ordered Zr$_{1.5}$Ti$_{0.5}$CuAu$_{3}$ in I4mm; DFT (r2SCAN); theoretical density: 12.85 g/cm3; average distance from each atom to its closest neighbor: 2.799 Å; lattice parameter a: 4.928 Å; lattice parameter c: 17.35 Å; average distance between Zr and its 10 nearest neighbours: 2.869 Å; average distance between Ti and its 10 nearest neighbours: 2.865 Å
LaPTe in Pnma, (010) surface, 8.0 Å film; DFT (PBEsol); ionization potential: 4.3 eV
TiS$_{3}$ in P2$_{1}$/m, Al at the S position ($\mathrm{Al_{S}}$) (site 2 of 3), 1 of 24 replaced; HSE06+D3(BJ) (remark: doubtful: a hybrid seldom loses a moment, so this one has probably kept a false state from its start); calculated widest DOS gap near the Fermi level E$_{F}$: 0.393 eV; calculated energy of the lowest unoccupied state relative to the highest occupied state: 0.000 eV; net magnetic moment of the simulation cell (spin only): 0.000 μB; max. atomic spin moment m$_{s}$: 0.000 μB; vs measured: undoped TiS3 (P21/m): band gap 1.07 eV (optical absorption)
Sc$_{2}$Pd$_{3}$Sn$_{2}$ in R3m, neutral vacant Sc site ($\mathrm{Va_{Sc}}$) (11-fold site), 28 atoms/cell; DFT (PBEsol); near-Fermi-level density of states (DOS, window half-width ≈ 0.4 eV): 0.606 states/eV per atom
MgGaAlSe$_{2}$STe in P1; DFT (r2SCAN); bulk elastic modulus: 38 GPa
ZrV$_{4}$Ru$_{5}$ in P4/mmm, (110)-oriented surface, 8.4 Å thick film; DFT (PBEsol); near-Fermi-level density of states (DOS, window half-width ≈ 0.2 eV): 1.011 states/eV per atom
Mo$_{3}$Pt$_{5}$ in Cmmm; EAM (force field); average volume per atom: 15 Å³ per atom
Y$_{2}$PdPtAs$_{2}$ in Pmc2$_{1}$; hybrid DFT (HSE06); calculated energy band gap: 0.0 eV
Al3GaPAs3 in Cm; hybrid DFT (HSE06); calculated energy band gap: 2.0 eV
chalcopyrite ZnSnAs$_{2}$, Fe at the Sn position ($\mathrm{Fe_{Sn}}$), 1 of 10 replaced; r2SCAN+rVV10; calculated widest DOS gap near the Fermi level E$_{F}$: 0.219 eV; calculated energy of the lowest unoccupied state relative to the highest occupied state: 0.000 eV; vs measured: undoped ZnSnAs2 (chalcopyrite, I-42d): band gap 0.73 eV (at Γ)
Sc$_{2}$NiAl$_{4}$Ge$_{2}$ in I4/mmm, (101)-oriented surface, 7.8 Å thick film; HSEsol (remark: doubtful: it includes the strain energy of another functional's geometry); specific surface energy: 1.5 J m-2
Cs$_{2}$N$_{3}$Br in P4/mbm, (100)-oriented surface, 9.4 Å thick film; DFT (PBEsol); specific surface energy: 0.2 J m-2
ordered Mg$_{0.5}$Cd$_{0.5}$S in Pna2$_{1}$, (010)-oriented surface, 4.1 Å thick film; HSE12; calculated lowest direct band-gap energy E$_{dir}$: 4.336 eV
MoPt3 in P63/mmc; revTPSS; near-Fermi-level density of states (DOS, window half-width ≈ 0.4 eV): 0.805 states/eV per atom
Ta$_{2}$WCu in P4/mmm, (110)-oriented surface, 9.2 Å thick film; hybrid DFT (HSE06); electron work function: 4.8 eV
GaAl$_{2}$B$_{2}$N$_{5}$ in Imm2, (010)-oriented surface, 14.3 Å thick film; sX-LDA; calculated lowest direct band-gap energy E$_{dir}$: 2.792 eV
AgPbSeF in P4/nmm, (100)-oriented surface, 8.2 Å thick film; hybrid DFT (HSE06); specific surface energy: 0.3 J m-2
CuAsO$_{4}$ in I4$_{1}$md, (110)-oriented surface, 9.0 Å thick film; PBEsol+U (remark: doubtful: it includes the strain energy of another functional's geometry); specific surface energy: 0.4 J m-2
Ti3SnC in Cmcm, neutral Sn vacancy, 30-atom cell, from the pure elements; DFT (PBEsol); E$_{form}$: 3.3 eV
AgInBi in Immm, (001) surface, 17.6 Å film; hybrid DFT (HSE06); electron work function: 4.3 eV
Rb2PBr5 in I4mm; DFT (PBEsol); elastic stiffness c33: 18.32 GPa; elastic stiffness c44: 8.32 GPa; ν$_{VRH}$: 0.261; longitudinal acoustic velocity (polycrystalline average): 2.384 km/s; polycrystalline transverse sound velocity: 1.356 km/s; θ$_{D}$^el: 137.9 K
SrMg$_{5}$Bi$_{4}$ in P$\bar{3}$m1, neutral Mg-on-Sr antisite defect ($\mathrm{Mg_{Sr}}$), 40-atom host supercell, chemical potentials taken from the elemental phases; DFT (r2SCAN); E$_{form}$: 2.5 eV
MgAgSn in F$\bar{4}$3m, (110)-oriented surface, 4.6 Å thick film; DFT (PBEsol) (remark: doubtful); electron work function: 4.2 eV
LiSr$_{2}$CuO$_{4}$ in P4/mmm, neutral vacant Cu site ($\mathrm{Va_{Cu}}$), 32 atoms/cell; PBE0-1/3 (remark: doubtful); calculated widest DOS gap near the Fermi level E$_{F}$: 2.098 eV